{"formula": "HfSH2", "sg": "R3m", "xc": "HSE12s", "calculated minimum direct energy gap [eV]": 1.200}
{"formula": "La1 S4 Tl2 Y1", "sg": "P2/m, #10", "case": "+0.8% biaxial strain in the (001) plane", "xc": "MS1", "calculated minimum direct energy gap [eV]": 2.392}
{"formula": "K3 O9 Sb1 Ta2", "sg": "P-3m1, #164", "xc": "evGW0@PBEsol", "calculated minimum direct energy gap [eV]": 5.185}
{"formula": "ordered Sc0.5Ga0.5N", "sg": "R-3m, #166", "xc": "revPBE0", "calculated minimum direct energy gap [eV]": 4.849}
{"formula": "CdGeN2", "sg": "I-42d", "case": "-0.8% biaxial strain in the (001) plane", "xc": "DFT-HSE06", "calculated minimum direct energy gap [eV]": 2.085}
{"formula": "ordered MgS0.5Se0.5", "sg": "P-4m2, #115", "case": "+1.5% biaxial strain in the (100) plane", "xc": "DFT (LDA)", "calculated minimum direct energy gap [eV]": 2.424}
{"formula": "Al1 Ga5 P6", "sg": "C222, #21", "xc": "DFT-HSE06", "calculated minimum direct energy gap [eV]": 2.307}
{"formula": "ordered SnS0.5Te0.5", "sg": "R-3m, #166", "case": "on the lattice of Pb2STe", "xc": "DFT-HSE06", "calculated minimum direct energy gap [eV]": 0.295}
{"formula": "wurtzite silicon carbide", "case": "+1.6% biaxial strain in the (11-20) plane", "xc": "r2SCAN0", "calculated minimum direct energy gap [eV]": 6.089, "experiment": "unstrained SiC (cubic, F-43m): smallest direct gap = 6.0 eV (300 K)"}
{"formula": "PbSnSSe", "sg": "R3m", "case": "+1.6% uniaxial strain along [1-100]", "xc": "DFT-r2SCAN", "calculated minimum direct energy gap [eV]": 0.326}
{"formula": "YVO4 (yttrium orthovanadate)", "sg": "Cmcm, #63", "xc": "HISS+SOC", "calculated minimum direct energy gap [eV]": 5.632, "experiment": "YVO4 (I41/amd): band gap = 3.7 eV (phosphor host, Eu activated)"}
{"formula": "HfSi5C6", "sg": "R3", "xc": "DFT-HSE06", "calculated minimum direct energy gap [eV]": 3.000}
{"formula": "Hf1 Na2 S3 Se1 Zn1", "sg": "Cm, #8", "xc": "SCAN", "calculated minimum direct energy gap [eV]": 2.315}
{"formula": "Al1 B1 N2", "sg": "Pc, #7", "case": "+1.5% uniaxial strain along [001]", "xc": "DFT-HSE06", "calculated minimum direct energy gap [eV]": 4.440}
{"formula": "Li2 Mg1 Se4 Sn1", "sg": "I-4, #82", "xc": "r2SCAN+rVV10", "calculated minimum direct energy gap [eV]": 2.281, "experiment": "Li2 Mg1 Se4 Sn1 (orthorhombic diamond-like, Pmn21): band gap = 2.62 eV (powder, 300 K, UV-vis-NIR diffuse reflectance)"}
{"formula": "2-manganese tetraphosphide", "case": "-2% biaxial strain in the (010) plane", "xc": "DD-RSH-CAM", "calculated minimum direct energy gap [eV]": 1.878, "experiment": "unstrained MnP4 (monoclinic 8-layer (8L), C2/c): band gap = 0.28 eV (single crystal, thermal gap, twice the resistivity activation energy, resistivity vs temperature)"}
{"formula": "Sc2O3 (scandium oxide)", "sg": "C2/m, #12", "xc": "DFT-HSE06", "calculated minimum direct energy gap [eV]": 5.763, "experiment": "Sc2O3 (Ia-3): band gap = 5.7 eV"}
{"formula": "Cd1 Li1 Na1 O4 Ti1", "sg": "I-4, #82", "case": "+3% biaxial strain in the (001) plane", "xc": "M08-SO", "calculated minimum direct energy gap [eV]": 7.841}
{"formula": "GaN (gallium nitride)", "case": "+1.5% shear strain between [0001] and [1-100]", "xc": "DD-r2SCANH", "calculated minimum direct energy gap [eV]": 3.514, "experiment": "unstrained GaN (wurtzite, P63mc): band gap = 3.42 eV"}
{"formula": "LiIO3", "sg": "P63", "case": "at 5 GPa", "xc": "GLLB-SC", "calculated minimum direct energy gap [eV]": 5.782}
{"formula": "Al4 As4 Mg1 Se1", "sg": "R3m, #160", "xc": "B3PW91", "calculated minimum direct energy gap [eV]": 2.870}
{"formula": "RbCdYBr6", "sg": "P312", "xc": "r2SCAN-L", "calculated minimum direct energy gap [eV]": 3.638}
{"formula": "O6 S1 Si1 Sr1", "sg": "P312, #149", "xc": "BEEF-vdW", "calculated minimum direct energy gap [eV]": 4.309}
{"formula": "Sr2ZnSbAs", "sg": "Cmc21", "xc": "DFT-HSE06", "calculated minimum direct energy gap [eV]": 1.391}